First-principles data

Calculations on the neutral S(Se) defect in Zn₂SSe (#115) (32-atom cell, chemical potentials of the pure elements) with r2SCAN yield a formation energy of -0.31 eV.

With r²SCANh, we obtain for Ge substituting for P (site 1 of 3) in In2Ga2P3As (R3m) (8.33% Ge) (remark: doubtful) a net spin moment of the cell of 0.000 μB and a largest spin moment on one atom of 0.000 μB.

Calculations on the neutral V(Mg) defect (site 2 of 6) in Mg₆S₃SeTe₂ (#25) (24-atom cell, chemical potentials of the pure elements) with PBEsol+D3(BJ) (remark: doubtful: it includes the strain energy of another functional's geometry) yield a formation energy of 5.33 eV.

With LDA, we obtain for a two-dimensional crystal of Ga₆Te₃SeS₂ a formation energy of -0.42 eV/atom.

With r²SCAN+rVV10, we obtain for rhombohedral Bi₂Se₃ a calculated smallest direct gap of 0.593 eV. In experiments on it, the band gap is 0.28 eV (tetradymite type).

With HSE06@PBE, we obtain for Sr₁₆H₁₆Br₁₅Cl (#107) a calculated widest gap near the Fermi level of 4.820 eV and a calculated gap between filled and empty levels of 4.820 eV.

With PET-OMat-S (machine-learned potential), we obtain for intermetallic RuAl (#198) a formation energy of -0.46 eV/atom. As measured, RuAl (Pm-3m) has a formation enthalpy of -109 kJ/mol (calorimetry).

Calculations on the Br(Se) defect in magnesium zinc selenide MgZnSe₂ (#166) (on 1 of 26 sublattice sites) with r2SCAN yield a lattice constant a of 3.827 Å, a lattice constant c of 18.76 Å, a mean distance from the doped site to its 6 nearest neighbours of 2.891 Å and a change in volume per atom of 0.774 %.